Computed values

Tl$_{4}$As$_{3}$Bi (space group Amm2) was studied in vdW-DF-cx, where its computed band gap equals 0.00 eV.
Zn$_{3}$S$_{2}$Te (space group I$\bar{4}$m2) (uniaxially strained by -1% along [001]) was studied in PBEsol, where its lowest optical phonon at the zone centre (negative if imaginary) equals 62.39 cm⁻¹, its mean lattice thermal conductivity at 300 K equals 12.13 W/(m K), its lattice thermal conductivity across the c axis at 300 K equals 14.00 W/(m K) and its mean lattice thermal conductivity at 300 K with a single isotope of each element equals 12.80 W/(m K).
Within HSE06, KAlSiO$_{4}$ (space group I$\bar{4}$) is found to have a computed smallest direct gap of 6.375 eV.
ZrTiOSe (space group P$\bar{6}$m2) was studied in MACE-MPA-0 (machine-learned potential), where its formation energy equals -1.73 eV per atom.
monoclinic silver(I) carbonate was studied in HSEsol, where its computed smallest direct gap equals 2.597 eV.
Ba$_{2}$ScTaO$_{6}$ (space group P4/mmm) was studied in PBEsol (remark: doubtful), where its hole mass (harmonic mean over directions) equals 0.726 m_e.
Within LDA, Cu$_{2}$ZnSiSSe$_{3}$ (space group Cm) (+0.8% isotropic strain within the (001) plane) is found to have an energy relative to the unstrained cell of 0.744 meV/atom and a mean in-plane stress, positive in tension of 0.753 GPa.
Experiment gives unstrained Ag0.5Ga0.5Ge0.5Se2 (alloy, I-42d) a band gap of 2.01 eV (UV-Vis diffuse reflectance). AgGaGeSe4 (space group I-4) (-1.2% uniaxial strain along [100]) was studied in evGW0@r²SCAN, where its computed smallest direct gap equals 2.373 eV.
Within AM05, InAl$_{4}$PAs$_{4}$ (space group R3m) is found to have a formation energy of -0.36 eV per atom.
Within PBEsol, ScRuPtSn (space group I$\bar{4}$m2) is found to have an elastic constant C13 of 138.5 GPa, an elastic constant C33 of 268.8 GPa, an elastic constant C44 of 89.24 GPa, a Drude plasma energy (mean over directions) of 4.885 eV, a Drude plasma energy (in the basal plane) of 2.312 eV and a Drude plasma energy (along c) of 7.803 eV.
Hg4Zn3Se2Te5 (space group R3m) (+2.4% biaxial strain in the (11-20) plane) was studied in HSE06, where its computed band gap equals 0.00 eV.
MgBeO2 (space group Cm) was studied in r2SCAN, where its longitudinal speed of sound in a polycrystal equals 8.977 km/s, its transverse speed of sound in a polycrystal equals 4.573 km/s and its elastic Debye temperature equals 728.5 K.